First-principles data

When Al1 Au5 (R32, rhombohedral) is calculated with LDA (remark: doubtful: it includes the strain energy of another functional's geometry), the formation energy is -0.17 eV per atom.
We ran GGA-PBE on Nb1 O6 Sr2 Ti1 (I4/m, tetragonal) and found that its volume is 12.8 Å³ per atom.
When K2BiSbF12 (Cmmm) (+1.5% uniaxial strain along [100]) is calculated with GGA-PBEsol, the volume is 17.7 Å³ per atom.
When Nb4MnC2S4 (P2/m) (+3% uniaxial strain along [100]) is calculated with GGA-PBEsol, the longest distance from C to its first shell of neighbours is 2.264 Å and the mean transverse strain is -0.649 %.
We ran BLYP on a two-dimensional (2D) nanosheet of ordered MoS<sub>1.5</sub>Se<sub>0.5</sub> (+1.2% biaxial strain in its plane) (remark: doubtful) and found that its electron affinity is 4.37 eV.
We ran PET-OMAD-S (machine-learned potential) on ordered AlAs<sub>0.75</sub>Sb<sub>0.25</sub> (R3m, rhombohedral) (-2% biaxial strain in the (0001) plane) and found that its energy relative to the unstrained cell is 8.019 meV/atom and its mean in-plane stress, positive in tension is -2.709 GPa.
When AlP (F-43m) is measured, the band gap is 2.45 eV (300 K, indirect absorption edge). When cubic aluminum phosphide is calculated with GGA-PBE, the calculated band gap is 1.63 eV.
When Mg1 Te3 Zn2 (Imm2, orthorhombic) (+3% biaxial strain in the (001) plane, other dimensions held) is calculated with mBJ, the calculated smallest direct gap is 2.368 eV.
We ran HSEsol on Ge1 In2 O7 Si1 (Cm, monoclinic) (on the lattice of Y2SiGeO7) and found that its calculated smallest direct gap is 3.393 eV.
In the lab, Al1 Fe1 O3 (Pna21) shows a volume of 9.82 Å³/atom (30 K, diffraction). We ran PBE+U on Al1 Fe1 O3 (R-3, rhombohedral) and found that its volume is 9.6 Å³ per atom.
When tetrataenite (NiFe) is calculated with PET-OMat-S (machine-learned potential), the lowest optical phonon at the zone centre (negative if imaginary) is 203.3 cm⁻¹.
We ran HSE06@PBE on HgZn7SeTe7 (Pm) (+1% uniaxial strain along [001]) and found that its calculated band gap is 1.26 eV.
When Y3BiMn4O14 (R-3m) is calculated with PBE+U, the lattice constant a is 7.147 Å and the lattice constant c is 17.40 Å.
When VW2Mo3C6 (P3m1) is calculated with GGA-PBE, the formation energy is -0.19 eV per atom.
When TiTaC2 (R-3m) is calculated with GGA-PBE, the lattice constant a is 3.124 Å, the lattice constant c is 15.25 Å, the density is 9.774 g/cm³ and the mean distance to the nearest neighbour is 2.201 Å.
When Mn1 Nb3 Se6 (P6<sub>3</sub>22, hexagonal) is calculated with GGA-PBEsol, the magnetic moment is 0.42 μB per atom.
In experiments on unstrained Fe0.25Ni0.75 (Pm-3m), the saturation moment per atom is 1.22 μB (single crystal, 300 K, atomically ordered, volume magnetization). We ran LAK on awaruite (Ni<sub>3</sub>Fe) (+2% biaxial strain in the (001) plane) and found that its magnetic moment is 1.39 μB per atom.
As measured, WC (P-6m2) has a band gap of 0 eV (a metal, no gap). When tungsten carbide (P6<sub>3</sub>mc, hexagonal) is calculated with SCAN, the calculated band gap is 0.00 eV.
We ran GGA-PBE on Co16 Ge7 Mn6 (Fm-3m, cubic) and found that its magnetic moment is 1.21 μB per atom.
When Mo1 Nb2 Ru9 (P4/mmm, tetragonal) is calculated with r²SCAN, the lattice constant a is 3.856 Å, the lattice constant c is 11.61 Å, the density is 11.46 g/cm³, the mean distance to the nearest neighbour is 2.708 Å, the shortest distance from Ru to its first shell of neighbours is 2.692 Å and the longest distance from Ru to its first shell of neighbours is 2.781 Å.
We ran GGA-PBE on MgCdZn2O4 (P1) (P1 order with 73% unlike pairs) and found that its volume is 13.4 Å³ per atom.
We ran EAM (force field) on ordered W<sub>0.5</sub>Mo<sub>0.5</sub> (Cmmm, orthorhombic) (+1% biaxial strain in the (010) plane) (remark: without LO-TO splitting) and found that its highest zone-center phonon is 258 cm⁻¹.
When Al1 Cu1 N2 Rb1 (P-4m2, tetragonal) (-1% biaxial strain in the (001) plane) is calculated with MACE-MPA-0 (machine-learned potential), the volume is 16.7 Å³ per atom.
We ran r²SCAN on Ta3Nb2C5 (R-3m) (-1% biaxial strain in the (0001) plane) and found that its density of states within about 0.2 eV of the Fermi level is 0.325 states/eV per atom, its energy relative to the unstrained cell is 4.774 meV/atom and its mean in-plane stress, positive in tension is -6.684 GPa.
When ordered Ta<sub>0.25</sub>Nb<sub>0.75</sub>Bi (Pmm2, orthorhombic) is calculated with GGA-PBEsol, the density of states within about 0.2 eV of the Fermi level is 0.307 states/eV per atom.
When ZrPbS (P4/nmm) (-3% biaxial strain in the (001) plane) is calculated with GGA-PBEsol, the density of states at the Fermi level is 0.414 states/eV per atom, the energy relative to the unstrained cell is 30.30 meV/atom and the mean in-plane stress, positive in tension is -8.090 GPa.
When unstrained O6 Sb2 W1 (P-1) is measured, the volume is 14.04 Å³/atom (295 K, diffraction). We ran LDA on O6 Sb2 W1 (Aea2, orthorhombic) (-2% biaxial strain in the (001) plane) and found that its volume is 12.7 Å³ per atom.
We ran SevenNet-0 (machine-learned potential) on ordered BaSi<sub>1.5</sub>Ge<sub>0.5</sub> (C222<sub>1</sub>, orthorhombic) and found that its highest zone-centre vibration of the computed cell is 341.4 cm⁻¹ and its energy relative to the Imm2 order is -10.14 meV/atom.
We ran GGA-PBEsol on wolframite-type ScTaO4 (P2/c) (+1.6% biaxial strain in the (100) plane) and found that its longest distance from O to its first shell of neighbours is 2.164 Å and its strain normal to the (100) plane is -1.789 %.
We ran HSE on GeSi5N8 (I-4) (-3% uniaxial strain along [110]) and found that its calculated smallest direct gap is 5.373 eV.
We ran GGA-PBEsol on ordered PbS<sub>0.25</sub>Se<sub>0.75</sub> (P4/mmm, tetragonal) (-3% uniaxial strain along [001]) and found that its mean transverse strain is 0.167 %.
We ran PET-OMat-S (machine-learned potential) on ordered Hf<sub>0.5</sub>Ti<sub>0.5</sub>S<sub>2</sub> (Pc, monoclinic) and found that its volume is 18.8 Å³ per atom.